Calculated properties

With PBE0, we obtain for Mo substituting for V in orthorhombic CrVO4 (Cmcm) (25% Mo) (remark: doubtful: the moment doesn't fit the electron count, so bands are partly filled on this k-mesh) a computed widest gap near the Fermi level of 2.741 eV, a computed gap between filled and empty levels of 0.000 eV, a net spin moment of the cell of 12.75 μB and a largest spin moment on one atom of 2.998 μB. Experiment gives undoped CrVO4 (orthorhombic CrVO4-type (phase III), Cmcm) a band gap of 2.62 eV (powder, 300 K, optical absorption). With r2SCAN, we obtain for the (100) facet of tetragonal WO₃ (P4/ncc) (film thickness 7.9 Å) a computed smallest direct gap of 2.013 eV. Measurements on bulk WO3 (P21/c) find a smallest direct gap of 3.5 eV (direct optical gap, photoelectrochemical).